r²SCAN+rVV10 gives C5H4N4S (Ibam, No. 72) a hole mass (along c) of 11 m_e, a hole mass (along a) of 13 m_e and a hole mass (along b) of 34 m_e.

r²SCAN+U predicts that NaNiFeF6 (P-31c, No. 163) has an elastic constant (C11) of 112 GPa, an elastic constant (C12) of 52.1 GPa, an elastic constant (C13) of 29.5 GPa, an elastic constant (C33) of 44.7 GPa, an elastic constant (C44) of 22.6 GPa and an elastic constant (C15) of 3.8 GPa.

r²SCAN gives Ac2O(CN2)2 (C2/c) an electron mass (at 7° from the normal to the ab plane) of 0.72 m_e, an electron mass (at 7° from a) of 1.1 m_e and an electron mass (along b) of 2.1 m_e.

r²SCAN gives molybdenum hemicarbide (P-31m, No. 162) (remark: metallic, and in good metals electrons carry most of the heat) an electronic thermal conductivity by Wiedemann Franz at 300 K of 15 W/(m K), a bulk over shear modulus of 2.02, a longitudinal sound speed of 7.55 km/s, a transverse sound speed of 4.12 km/s, a mean sound speed of 4.60 km/s, a Debye temperature of 591 K and a minimum lattice thermal conductivity of 1.6 W/(m K). In experiments on Mo2C (Pbcn), the longitudinal speed of sound is 6.906 km/s (polycrystal, ultrasonic pulse-echo), the transverse speed of sound is 3.905 km/s (polycrystal, ultrasonic pulse-echo) and the mean speed of sound is 4.343 km/s (polycrystal, ultrasonic pulse-echo). In experiments on Mo2C (α, orthorhombic, Pbcn), the Debye temperature is 473 K (calorimetric, counted per Mo atom only; nominal composition Mo0.65C0.35).

r²SCAN gives Rb3PaF8 (I4/mmm, No. 139) an electrons per atom (filled shells, F 2p) of 5.5 and a band centre from the valence band top (filled shells, F 2p) of -1.12 eV.

r²SCAN gives Ru3Ir (P63/mmc, No. 194) a formation energy of -0.06 eV per atom.

HSE predicts that Sr3Fe2RhO9 (P-3m1, No. 164) has a calculated band gap of 0.76 eV.

r²SCAN predicts that Ba3Au2Al2 (Immm, No. 71) has an interband ε2 (3 eV) of 5.1 and an interband ε2 (5 eV) of 5.3.